Calculated properties

At the HISS level, Cs2Ni3S4 (Fmmm) shows a calculated lowest direct bandgap of 3.411 eV.

According to DFT (PBEsol), the (10-10) surface of Mg2Cu3P (P63/mmc) (12.9 Å film) has a calculated band-gap energy of 0.00 eV.

At the HISS level, ScAuIn(11-20) (P6<sub>3</sub>/mmc) (film thickness 9.5 Å) shows a calculated band-gap energy of 0.00 eV.

At the r2SCAN meta-GGA level, half-Heusler TbPtSb shows a highest spin moment of any atom of 5.870 μ_B.

According to r2SCAN meta-GGA, TaNi<sub>5</sub>(100) (C2/m) (film thickness 3.8 Å) has an average nearest-neighbour interatomic distance of 2.406 Å, a geometric slab thickness excluding atomic radii of 2.367 Å and a minimum interatomic distance of 2.367 Å.

According to r2SCAN meta-GGA, a thin (001)-oriented layer of LaIrGe<sub>2</sub> (slab thickness of about 9 Å) has a density of states within about 0.2 eV of the Fermi energy of 0.553 states/eV per atom.

According to r2SCAN meta-GGA, FeCoNi<sub>3</sub>(001) (Cmcm) (film thickness 6.9 Å) has an average nearest-neighbour interatomic distance of 2.406 Å, a geometric slab thickness excluding atomic radii of 5.194 Å and a minimum interatomic distance of 2.398 Å.

According to HSE06+D3(BJ), ScInS<sub>3</sub> (Cc) has a calculated maximum gap around the Fermi energy of 2.604 eV and a calculated highest occupied to lowest unoccupied eigenvalue gap of 2.604 eV.

According to r2SCAN meta-GGA, Y<sub>3</sub>Rh<sub>2</sub>Ag (P4/mmm) has a density of states within about 0.2 eV of the Fermi energy of 0.577 states/eV per atom.

At the HISS level, V<sub>5</sub>GaAl<sub>2</sub> (I4/mmm) shows a density of states within about 0.2 eV of the Fermi energy of 0.428 states/eV per atom.

According to LAK, Li<sub>3</sub>SbO<sub>4</sub> (P2/c) (remark: doubtful) has a hole effective mass m<sub>h</sub>* harmonically averaged over directions of 2.036 mₑ.

At the optB88-vdW level, K substituting for Ta in theta-TaN (P-6m2) (1 in 18) (remark: doubtful: it includes the strain energy of another functional's geometry) shows a ΔE<sub>sub</sub> of 6.84 eV.

At the HSE06+D3(BJ) level, a 2D sheet of GaAlSe<sub>3</sub> (C2/m) (2-layer slab) shows an ionization potential (IP) of 6.63 eV.

According to HSE06 hybrid DFT, ZnHfN<sub>2</sub>(110) (I-42d) (film thickness 9.9 Å) has an EA of 2.29 eV.

At the TASK level, a 2D sheet of PoSbBr (P3m1) (2-layer slab) (remark: doubtful) shows an ionization potential (IP) of 6.60 eV.

At the DFT (PBEsol) level, a (100) film of ScCoC2 (about 12 Å thick, with Fe for the outermost Co) shows a net magnetic moment μ of 0.06 Bohr magnetons per atom.

At the r2SCAN+D3(BJ) level, a neutral Ca vacancy in Ca2PdCuP2 (P-6m2) (24-atom cell, from the pure elements) (remark: doubtful) shows an E<sub>form</sub> of 4.56 eV.

According to PBEsol+DMFT, Sb substituting for Se in CsCrSe2 (R-3m) (1 in 14) has a largest long-lived d-shell local moment in the paramagnetic state of 3.506 μ_B and a max. d-shell μ<sub>inst</sub> of 3.691 μ_B.

According to PET-OMat-S+D3(BJ) (machine-learned potential), a Ti-on-In substitution (Ti<sub>In</sub>) in thortveitite-type In<sub>2</sub>Si<sub>2</sub>O<sub>7</sub> (site fraction 1/8) has a ΔE<sub>sub</sub> of -3.04 eV.

At the DFT (PBEsol) level, a Nb-on-Hf substitution (Nb<sub>Hf</sub>) (4-fold site) in ordered Hf<sub>0.5</sub>Zr<sub>0.5</sub>S<sub>1.5</sub>Te<sub>0.5</sub> (P2/m) (site fraction 1/4) (remark: doubtful: it includes the strain energy of another functional's geometry) shows a ΔE<sub>sub</sub> of 1.77 eV.

At the rMS-RPBEl level, inverse trirutile WV<sub>2</sub>O<sub>6</sub> shows a density of states within about 0.4 eV of the Fermi energy of 0.332 states/eV per atom, a spin polarization around the Fermi energy of 97.88 % and a highest spin moment of any atom of 1.793 μ_B. In experiments on WV2O6 (P42/mnm), the ordered moment is 0.9 μB (for V, neutron powder diffraction).

According to SG4, a N-on-C substitution (N<sub>C</sub>) (next to 1 Si and 3 Ti) in Ti<sub>2</sub>SiMoC<sub>4</sub> (P3m1) (site fraction 1/16) has a ΔE<sub>sub</sub> of -2.80 eV.

At the r2SCAN meta-GGA level, ordered Mg<sub>0.5</sub>Cd<sub>0.5</sub>Se<sub>0.25</sub>Te<sub>0.75</sub> (Pm) shows a bulk modulus B<sub>0</sub> of 41 GPa.

At the r2SCAN+rVV10 level, a neutral Zr antisite on the Pd site (Zr<sub>Pd</sub>) in ZrIrPdAl (F-43m) (32-atom simulation cell, with respect to the elemental phases) (remark: doubtful: it includes the strain energy of another functional's geometry) shows an E<sub>form</sub> of 1.20 eV.